Compound	Symmetry	System	Method	Volume [Å³/atom]	measured
LaNiBN	No. 129	-	DFT-r2SCAN	13.0	volume 13.29 Å³/atom (diffraction)
ordered Cs0.5K0.5LaO2	No. 6	-	DFT-PBEsol	19.7	-
BeAs	No. 129	-	r2SCAN+rVV10	17.0	-
Ta4PTe4	No. 124	-	DFT-PBEsol	28.9	-
niobia	No. 44	non-spin-polarized	DFT-r2SCAN	14.8	Nb2O5 (C2/c): volume 11.91 Å³/atom (diffraction)
Rb2Zn3GaP4	C222	-	DFT-r2SCAN	22.8	-
ZnSi2As2	No. 141	-	DFT-r2SCAN	21.3	-
full-Heusler LiIrGa2	-	-	DFT-r2SCAN	13.7	volume 13.53 Å³/atom (diffraction)
potassium uranate	No. 139	-	DFT-r2SCAN	17.8	volume 17.62 Å³/atom (diffraction)
Nb2B	No. 63	-	B3LYP	13.9	-
Ca2Ti3O8	No. 10	-	DFT-r2SCAN	13.0	-
Au2Ga2Sn	No. 139	-	DFT-r2SCAN	19.7	-
BaAg2GaAs	No. 107	-	r2SCAN+rVV10	22.7	-
ScZrP2	P4/mmm	-	DFT-r2SCAN	18.6	-
AgF	P63/mmc	-	DFT-r2SCAN	14.2	AgF (Fm-3m): volume 14.89 Å³/atom (diffraction)
Ba4Ag3	No. 220	-	DFT-PBE	40.2	-